First-principles data

Q: What does MACE-MPA-0 (machine-learned potential) give for MgZnGa$_4$O$_8$ (F$\bar{4}$3m, No. 216)?
A: The shear modulus (Hill average) is 72.30 GPa, the Young's modulus (Hill average) is 189.0 GPa, the elastic constant C11 is 222.2 GPa, the elastic constant C12 is 134.2 GPa, the elastic constant C44 is 100.8 GPa and the Poisson's ratio (Hill average) is 0.307.

Task: estimate the DFT-LDA result for a 2D sheet of cadmium dichloride (CdCl$_2$) (remark: without LO-TO splitting).
Answer: top optical phonon 242 cm-1

Task: estimate the DFT (PBEsol) result for TiVO4 (Pmc21) (+2% biaxial strain in the (001) plane).
Answer: net moment 0.17 μB/atom

Q: What does DFT (r2SCAN) give for W5Mo2C7 (Cm) (+1.2% uniaxial strain along [001])?
A: The volume is 10.5 Å³/atom.

Task: estimate the MACE-MPA-0 (machine-learned potential) result for MnMoGe$_2$ (P2$_1$, No. 4).
Answer: energy of formation -0.16 eV/atom

Task: estimate the GFN1-xTB (tight binding) result for ordered Si$_{0.5}$Ge$_{0.5}$ (Ama2, No. 40) (ε_[010] = +2%, uniaxial).
Answer: energy relative to the unstrained cell 2.274 meV/atom and uniaxial stress, positive in tension 1.602 GPa

Q: What does rSCAN give for wurtzite InN (P63mc)?
A: The volume is 15.6 Å³/atom.
Measurements on InN (P63mc) find a volume of 15.39 Å³/atom (diffraction).

Q: What does PBE+U give for Eu$_2$SrNi$_6$As$_6$ (Immm, No. 71)?
A: The net moment is 0.94 μB/atom.

Q: What does DFT (PBEsol) give for Ti$_4$Si$_3$C (Fmmm, No. 69)?
A: The density of states within about 0.2 eV of the Fermi level is 0.552 states/eV per atom.

Q: What does DFT (PBE) give for NaLaHf$_2$O$_6$ (I$\bar{4}$2m, No. 121) ((110) in-plane biaxial strain of +1%)?
A: The volume is 13.7 Å³/atom.

Task: estimate the DFT (r2SCAN) result for ordered Sn$_{0.5}$Si$_{0.5}$O$_2$ (Pmma, No. 51) (under an applied pressure of 1.5 GPa).
Answer: lattice constant a 5.501 Å, lattice constant b 5.680 Å, lattice constant c 8.378 Å, density 2.674 g/cm³, mean distance to the nearest neighbour 1.699 Å and shortest distance from O to its first shell of neighbours 1.601 Å

Task: estimate the DFT (PBEsol) result for ordered In$_{0.75}$Ga$_{0.25}$P (R3m, No. 160) (ε_[0001] = +1.5%, uniaxial).
Answer: lattice constant a 4.066 Å, lattice constant c 40.67 Å, density 4.603 g/cm³, mean distance to the nearest neighbour 2.477 Å, shortest distance from P to its first shell of neighbours 2.370 Å and longest distance from P to its first shell of neighbours 2.569 Å

Q: What does DFT (r2SCAN) give for beta-Sn (I41/amd)?
A: The density of states within about 0.2 eV of the Fermi level is 0.458 states/eV per atom and the mean Fermi velocity is 13.13 10⁵ m/s.

Q: What does SevenNet-l3i5 (machine-learned potential) give for K$_6$TaNbO$_{16}$ (C2, No. 5) (remark: without LO-TO splitting)?
A: The top optical phonon is 940 cm-1.

Q: What does DFT (PBE) give for Ti$_2$N$_2$O (Cmc2$_1$, No. 36) (remark: doubtful)?
A: The hole mass (harmonic mean over directions) is 1.834 m_e.

Q: What does SevenNet-0 (machine-learned potential) give for Ti$_2$TaAl$_3$ (Pmmm, No. 47) ((100) in-plane biaxial strain of +3%)?
A: The volume is 16.7 Å³/atom.